DFT results

According to DFT-LDA, NiPtSr2O6 [No. 148] has a calculated band gap of 0.0 eV.

According to HISS, Mn3HgSe3Te [No. 156] (remark: not the ground state) has a calculated band gap of 1.2 eV.

At the hybrid DFT (HSE06) level, rock salt cadmium oxide (biaxially strained by +0.8% in the (001) plane) (remark: doubtful) shows a calculated smallest direct gap of 2.098 eV. As measured, CdO (Fm-3m) has a smallest direct gap of 2.22 eV (polycrystal, optical, degenerate n-type, annealed at 800 C, Burstein-shifted, photocurrent spectroscopy).

At the DFT (PBEsol) level, Al5SeS4 [Immm] shows a bulk modulus of 74 GPa.

At the DFT-LDA level, SrCaMgH6 [P3m1] shows a volume of 10 Å³ per atom.

According to DFT (PBEsol), SnAu2Ag2 [No. 156] has a formation energy of 0.1 eV per atom.

At the MS2 level, Re5V3 [No. 123] shows a calculated band gap of 0.0 eV.

At the DFT (PBEsol) level, Sn4PbCa [No. 71] shows a volume of 27 Å³ per atom.

According to DFT-LDA, RuTiBaO6 [No. 162] has a calculated band gap of 0.0 eV.

At the HSE12s+SOC level, AuPd2Pt [No. 123] shows a density of states within about 0.2 eV of the Fermi level of 0.890 states/eV per atom and a mean Fermi velocity of 3.723 10⁵ m/s.

According to r2SCAN+D3(BJ), Ga2S2Se [No. 166] has a density of states within about 0.2 eV of the Fermi level of 0.117 states/eV per atom.

According to DFT (r2SCAN), Cu2Pt2Zr3Hf5 [No. 8] (at 1.5 GPa) has a volume of 19 Å³ per atom.

According to r2SCAN+D3(BJ), C12H11Cl3CoN6 [P-1] (at 3 GPa) (remark: without LO-TO splitting) has a highest zone-center phonon frequency of 3332 cm⁻¹.

According to DFT (PBEsol), LuSr2SbO6 [No. 12] (remark: doubtful) has a hole mass (harmonic mean over directions) of 1.395 m_e.

At the PET-OMat-S (machine-learned potential) level, FeV2 [No. 164] shows a bulk modulus of 197 GPa.

According to rVV10, C2H7N3S2 [No. 2] (at 3 GPa) has a volume of 9 Å³ per atom.

At the PET-OMat-S (machine-learned potential) level, indium antimonate [No. 63] shows a shear modulus (Hill average) of 27.92 GPa, a Young's modulus (Hill average) of 72.16 GPa, a Poisson's ratio (Hill average) of 0.293, a longitudinal speed of sound in a polycrystal of 4.172 km/s, a transverse speed of sound in a polycrystal of 2.259 km/s and an elastic Debye temperature of 302.9 K.

According to hybrid DFT (HSE06), Sc4NiAu2Ga [R-3m] has a volume of 18 Å³ per atom.

According to r2SCAN+D3(BJ), C18H10Cl2O2S2 [No. 2] (uniaxially strained by -1.2% along [100]) has a volume of 11 Å³ per atom. Measurements on unstrained C18H10Cl2O2S2 (P-1) find a volume of 11.20 Å³/atom (130 K, diffraction).

At the DFT (r2SCAN) level, ordered Sn0.2Ge0.4Si0.4 [No. 44] (uniaxially strained by +1.5% along [100]) shows an energy relative to the unstrained cell of 2.081 meV/atom and a uniaxial stress, positive in tension of 1.870 GPa.

At the WC level, ScIrCoSn [F-43m] shows a net magnetic moment of 0.3 μB per atom.

At the hybrid DFT (HSE06) level, K2SiAsP [No. 46] shows a longest distance from As to its first shell of neighbours of 2.372 Å.

At the DFT (PBEsol) level, GaCuNi2 [No. 123] shows a lowest optical phonon at the zone centre (negative if imaginary) of 158.0 cm⁻¹.

According to HSE06+D3(BJ), EuOI [P4/nmm] (remark: doubtful) has a calculated band gap of 1.2 eV.